Q: What does PET-OMat-S (machine-learned potential) give for IrNiGe₂ [Pmn2₁] (-0.5% biaxial strain parallel to (001))?
A: The mean atomic volume is 15.0 Å³/atom.

Task: estimate the PBE result for Sn₂HfRuO₆ [C2/m].
Answer: mean atomic volume 13.2 Å³/atom

Task: estimate the PBE result for NiCuIn [P3m1].
Answer: length of lattice vector a 4.225 Å, length of lattice vector c 2.858 Å, mass density 8.908 g/cm3 and average distance from each atom to its closest neighbor 2.555 Å

Task: estimate the bond-order (force field) result for Cd₂SeTe [P3m1] (+3% biaxial strain parallel to (0001)) (remark: without LO-TO splitting).
Answer: highest-frequency Γ mode without LO–TO splitting 206 1/cm

Q: What does PET-OMAD-S (machine-learned potential) give for beta-cristobalite silicon(IV) oxide [I4̄2d] (+1% biaxial strain parallel to (001))?
A: The ΔE vs. the undeformed cell is 0.374 meV atom⁻¹ and the mean in-plane stress (negative in compression) is 0.385 GPa.

Task: estimate the MACE-MPA-0 (machine-learned potential) result for BaSrHf₂O₆ [R3m] (remark: doubtful).
Answer: lowest zone-center optical phonon frequency (negative if imaginary) -117.8 1/cm

Task: estimate the PBEsol result for a 2D slab of molybdic anhydride (MoO₃) (+2.25% in-plane biaxial strain).
Answer: IP 8.60 eV

Task: estimate the PBE result for CuMnSb [I4̄m2] (+2% axial strain in the [110] direction).
Answer: calculated energy band gap 0.00 eV
When unstrained CuMnSb (F-43m) is measured, the band gap is 0 eV (a metal, no gap).

Task: estimate the HSE06 result for a sheet of Li3ScGa2S6.
Answer: calculated energy band gap 3.56 eV

Task: estimate the MS2 result for Ru₁₁Mo [Pmm2] (ε = +3% along [100], all other strain components zero).
Answer: density of states N(E) averaged over approximately E_F ± 0.4 eV 0.822 states/eV per atom, ΔE vs. the undeformed cell 21.05 meV atom⁻¹ and uniaxial stress (tension positive) 15.93 GPa

Task: estimate the LDA result for disodium disulfide (NaS) [P6₃/mmc].
Answer: density of states N(E) averaged over approximately E_F ± 0.2 eV 1.795 states/eV per atom, ⟨v_F⟩ 1.407 10⁵ m/s and total energy with respect to the P6̄2m structure 647.1 meV atom⁻¹

Q: What does PET-OMat-S (machine-learned potential) give for RuV3O8 [Pmmm] (remark: doubtful: it relaxed to a cell whose proportions differ from the given one's by over 8%)?
A: The mean atomic volume is 10.4 Å³/atom.